DFT results

crystal, space group, case, theory, remark, result, experiment
rhombohedral Cr3 Si4 Ta1, R3, "uniaxial strain ∥ [0001]: +3%, transverse dimensions constant", PBE, -, "near-Fermi-level density of states (DOS, window half-width ≈ 0.2 eV) 0.914 states/eV per atom", -
TiNbO4, P-4m2, at 6 GPa, PBEsol, -, "near-Fermi-level density of states (DOS, window half-width ≈ 0.2 eV) 0.705 states/eV per atom; spin polarisation near the Fermi level 83.90 %; maximum atom-resolved spin moment 0.344 μ_B", -
hexagonal Al1 Co1 Ge1 N1, P-6m2, 1.5 GPa, rev-vdW-DF2, -, "near-Fermi-level density of states (DOS, window half-width ≈ 0.2 eV) 0.502 states/eV per atom", -
tetragonal Au1 Zn2, I4/mmm, keeping the AuCu2 lattice, BLYP, -, "near-Fermi-level density of states (DOS, window half-width ≈ 0.2 eV) 0.213 states/eV per atom; ⟨v_F⟩ 12.82 10⁵ m/s", -
HfVO4, Cmmm, +0.8% uniaxial strain along [100], PBE, -, "near-Fermi-level density of states (DOS, window half-width ≈ 0.2 eV) 0.547 states/eV per atom; spin polarisation near the Fermi level 100 %; maximum atom-resolved spin moment 1.047 μ_B; energy difference ΔE with respect to the unstrained lattice 0.941 meV/atom; applied uniaxial stress (σ > 0 for tension) 2.450 GPa", -
orthorhombic Cu2 Se1, Cmcm, keeping the Cu2S lattice, revPBE, -, "near-Fermi-level density of states (DOS, window half-width ≈ 0.2 eV) 0.070 states/eV per atom", -
B2 HfOs, -, "+2% equibiaxial strain in (111), other strain components zero", PBE, -, "near-Fermi-level density of states (DOS, window half-width ≈ 0.2 eV) 0.137 states/eV per atom; energy difference ΔE with respect to the unstrained lattice 21.26 meV/atom; half-trace of the in-plane stress tensor (compression negative) 9.521 GPa", -
orthorhombic ordered NiGe0.5Si0.5, Pmn21, -, PBEsol, -, "near-Fermi-level density of states (DOS, window half-width ≈ 0.2 eV) 0.289 states/eV per atom", -
tetragonal B2 C1 Ni2 Y1, I4/mmm, -, LAK, -, "near-Fermi-level density of states (DOS, window half-width ≈ 0.2 eV) 0.458 states/eV per atom", -
rhombohedral Cu1 Sb1 Se2, R-3m, -, PBEsol+SOC, -, "near-Fermi-level density of states (DOS, window half-width ≈ 0.2 eV) 0.247 states/eV per atom; ⟨v_F⟩ 6.374 10⁵ m/s", -
tetragonal Hf1 Mn1 O6 Sr2, P4/mmm, uniaxial [001] strain of -2%, PBE, not the ground state; doubtful, "near-Fermi-level density of states (DOS, window half-width ≈ 0.2 eV) 0.164 states/eV per atom; spin polarisation near the Fermi level 83.71 %", -
alpha-Fe, -, -, PBEsol, -, "near-Fermi-level density of states (DOS, window half-width ≈ 0.2 eV) 0.953 states/eV per atom; ⟨v_F⟩ 4.157 10⁵ m/s; spin polarisation near the Fermi level 44.60 %; Hill-averaged shear modulus G_H 98.95 GPa; Young's modulus (Voigt–Reuss–Hill average) 257.8 GPa; elastic constant C11 313.6 GPa", "shear modulus = 82 GPa (α bcc), Young's modulus = 211.9 GPa (single crystal, resonant ultrasound at room temperature), C11 = 237 GPa (α, bcc, single crystal, 298 K)"
tetragonal ordered In0.5Ga0.5Se, P4/mmm, "(001) biaxial strain, ε = +4.5%", vdW-DF-cx, -, "near-Fermi-level density of states (DOS, window half-width ≈ 0.2 eV) 0.408 states/eV per atom; half-trace of the in-plane stress tensor (compression negative) 3.542 GPa", -
tetragonal Al1 Co2 Ti1, P4/mmm, "+3% equibiaxial strain in (110), other strain components zero", PBE, -, "near-Fermi-level density of states (DOS, window half-width ≈ 0.2 eV) 0.494 states/eV per atom; ⟨v_F⟩ 3.136 10⁵ m/s; spin polarisation near the Fermi level 65.54 %; maximum atom-resolved spin moment 0.646 μ_B; energy difference ΔE with respect to the unstrained lattice 24.10 meV/atom; half-trace of the in-plane stress tensor (compression negative) 10.26 GPa", unstrained Al1 Co2 Ti1 (Fm-3m): ordered moment = 0.35 μB (for Co)
cubic B1 Ga3 In1, Pm-3m, -, WC, -, "near-Fermi-level density of states (DOS, window half-width ≈ 0.2 eV) 0.486 states/eV per atom", -
NbSe2, -, sheet, r²SCAN, -, "near-Fermi-level density of states (DOS, window half-width ≈ 0.2 eV) 0.932 states/eV per atom; in-plane ⟨Y_2D⟩ 84.36 N/m", -